DFT results

crystal & space group & case & measured & functional & volume [A^3/atom] \\
\hline
Au$_{2}$In & Cmcm & - & - & DFT (PBEsol) & 19.0 \\
Co$_{2}$GeS$_{4}$ & I-42m & - & - & DFT (PBEsol) & 17.9 \\
Gd$_{2}$CN$_{2}$O$_{2}$ & P-3m1 & - & - & CHGNet 0.3.0 (machine-learned potential) & 14.8 \\
Mo3Cu & Pm-3n & - & - & EAM (force field) & 15.5 \\
ordered Rb$_{0.5}$Na$_{0.5}$SbS$_{2}$ & C2 & - & - & r2SCANh+SOC & 29.2 \\
CaIn2As2 & R-3m & - & - & PET-OMAD-S (machine-learned potential) & 26.3 \\
ordered Ir$_{2}$Ge$_{0.5}$Si$_{0.5}$ & P4mm & - & - & DFT (r2SCAN) & 14.7 \\
TlInCl$_{4}$Br$_{2}$ & P1 & - & - & r2SCAN+D3(BJ) & 29.2 \\
ordered Ba$_{1.5}$Sr$_{0.5}$HfS$_{4}$ & C2 & - & - & MACE-MPA-0 (machine-learned potential) & 30.9 \\
ordered MgSe$_{0.625}$S$_{0.375}$ & I4/mmm & - & - & r2SCAN+rVV10 & 19.2 \\
ordered Sn$_{0.4}$Ge$_{0.6}$Se$_{0.2}$Te$_{0.8}$ & Imm2 & - & - & HISS & 29.0 \\
moganite (SiO$_{2}$) & - & - & volume 12.67 Å³/atom (298 K, diffraction) & SCAN+rVV10 & 12.2 \\
Ni2Ag2SnSb & P4mm & - & - & hybrid DFT (HSE06) & 17.0 \\
Ba$_{2}$Pd$_{2}$Ag & C2/m & - & - & PET-OMAD-S (machine-learned potential) & 25.6 \\
CdGe$_{2}$Cl$_{6}$ & C2/m & - & - & r2SCAN+rVV10 & 25.1 \\
Hf2Zn2Sn & Cmmm & - & - & hybrid DFT (HSE06) & 18.6 \\
CuAu3Ag8 & C2/m & - & - & DFT (r2SCAN) & 16.9 \\
ScNiGa & P63/mmc & - & - & DFT (PBEsol) & 15.2 \\
In$_{5}$GaAs$_{4}$Sb$_{2}$ & C222 & - & - & MACE-MPA-0+D3(BJ) (machine-learned potential) & 29.7 \\
CoNiGeSi$_{3}$ & R3m & - & - & SevenNet-l3i5 (machine-learned potential) & 13.5 \\
ZrNi2P2 & I4/mmm & -0.5% biaxial strain in the (100) plane & - & MS-B86bl & 12.8 \\
TiTa$_{2}$Nb$_{3}$ & P4/mmm & -1.5% [110] uniaxial strain & - & CHGNet 0.3.0 (machine-learned potential) & 18.2 \\
β-LiAl & Fd-3m & +2.25% biaxial strain parallel to (110) & - & SOGGA & 16.3 \\
SiP & R-3m & - & SiP (Cmc21): volume 20.64 Å³/atom (293 K, diffraction) & PET-OMAD-S+D3(BJ) (machine-learned potential) & 18.7 \\
Ge3Si2C & P3m1 & +0.5% biaxial strain in the (10-10) plane & - & DFT-LDA & 17.9 \\
ordered Zr$_{0.5}$Ti$_{0.5}$Zn$_{5}$ & C2/m & - & - & hybrid DFT (HSE06) & 15.6 \\
Na$_{2}$LiTlI$_{4}$ & Cmmm & +1% biaxial strain parallel to (010) & - & DFT (PBEsol) & 33.5 \\
CoAlSi & P2$_{1}$/m & - & - & DFT (PBEsol) & 13.3 \\
Ti$_{3}$ReCo$_{2}$ & P4/mmm & - & - & PET-OMat-S (machine-learned potential) & 14.0 \\
CdTa$_{2}$O$_{6}$ & Imm2 & - & - & hybrid DFT (HSE06) & 12.8 \\
Zr$_{2}$C & R-3m & - & - & HSEsol & 16.8 \\
K3SH & Pm-3m & - & - & hybrid DFT (HSE06) & 26.0 \\